Calculated properties

r2SCANh predicts that Zn₈Mg₁₆PoSe₁₅S₈ in P1 has a cell volume per atom of 24.1 A^3/atom.
r²SCAN gives BeTl₂GeTe₄ in I4̄2m a cell volume per atom of 30.5 A^3/atom.
r²SCAN predicts that Ca₇MgIr₁₆O₄₈ (calcium magnesium iridium oxide) in P1̄ has a cell volume per atom of 12.6 A^3/atom.
r2SCAN+rVV10 predicts that PdTa3S6 in P6322 (no spin) has a cell volume per atom of 17.8 A^3/atom.
r²SCAN predicts that HoGaO₃ (holmium gallium oxide) in Pnma has a cell volume per atom of 10.8 A^3/atom.
r²SCAN gives gamma-WFe₂O₆ a cell volume per atom of 10.5 A^3/atom. Measurements on it find a volume of 10.59 Å³/atom (diffraction).
r2SCAN+U gives Mn3V2Si3O12 in Ia-3d a cell volume per atom of 10.4 A^3/atom. When it is measured, the volume is 10.35 Å³/atom (diffraction).
r²SCAN gives Y11PdF36 in P1 a cell volume per atom of 11.5 A^3/atom.
r2SCAN+rVV10 predicts that AlS (aluminum sulfide) in R3̄m has a cell volume per atom of 21.9 A^3/atom.
r²SCAN gives intermetallic Ti₄AgZn in P4/mmm a cell volume per atom of 16.6 A^3/atom.
PBEsol gives Zr₅NiSb₃ (zirconium nickel antimonide) in P6₃/mcm a cell volume per atom of 20.0 A^3/atom.
r²SCAN gives C40 TaSi₂ a cell volume per atom of 14.4 A^3/atom. Measurements on it find a volume of 14.47 Å³/atom (diffraction).
r2SCAN+U gives Mn₃OF₅ in C2/m a cell volume per atom of 12.5 A^3/atom.
r2SCAN+rVV10 gives NaScHfO₄ (sodium scandium hafnium oxide) in Pmc2₁ a cell volume per atom of 11.9 A^3/atom.
r²SCAN predicts that Sr₂₄ZnIr₇O₄₈ (strontium zinc iridium oxide) in P1̄ has a cell volume per atom of 14.1 A^3/atom.
r²SCAN predicts that α-AgMgSb has a cell volume per atom of 22.4 A^3/atom. Experiment gives it a volume of 22.27 Å³/atom (diffraction).